Mn₂FeZn (Cmmm, orthorhombic) / r2SCAN / V/N 13.5 Å3/atom
La₃Sn₃As₂ (Cmcm, orthorhombic) / r2SCAN / V/N 29.0 Å3/atom
Co₂Al₃V₅O₂₀ (Cmcm, orthorhombic) / r2SCAN / V/N 10.7 Å3/atom
Ba₂AgBSe₄ (Fddd, orthorhombic) / r2SCAN+rVV10 / V/N 27.0 Å3/atom
W₃CoB₃ (Cmcm, orthorhombic) / PBE / V/N 10.4 Å3/atom [experimental value: volume = 10.24 Å³/atom (diffraction)]
Li₂RhPd₄Al₃ (R3̄m, rhombohedral), no spin / r2SCAN / V/N 13.3 Å3/atom
(As₄S₄)₂(SBr₂) (P1, triclinic) / r2SCAN+D4 / V/N 28.1 Å3/atom
HeLaOBr (P4/nmm) / r2SCAN+rVV10 / V/N 23.7 Å3/atom
U₄Ir₇Be₆ (Im3̄m, cubic) / r2SCAN / V/N 15.2 Å3/atom
TaRe₂SiN₂ (P3̄m1, trigonal) / r2SCAN / V/N 12.8 Å3/atom
Mo₃O(P₂O₇)₂ (Pmmn, orthorhombic) / r2SCAN+U / V/N 13.0 Å3/atom
Lu₆O₇S₂ (P3̄m1, trigonal) / r2SCAN / V/N 14.4 Å3/atom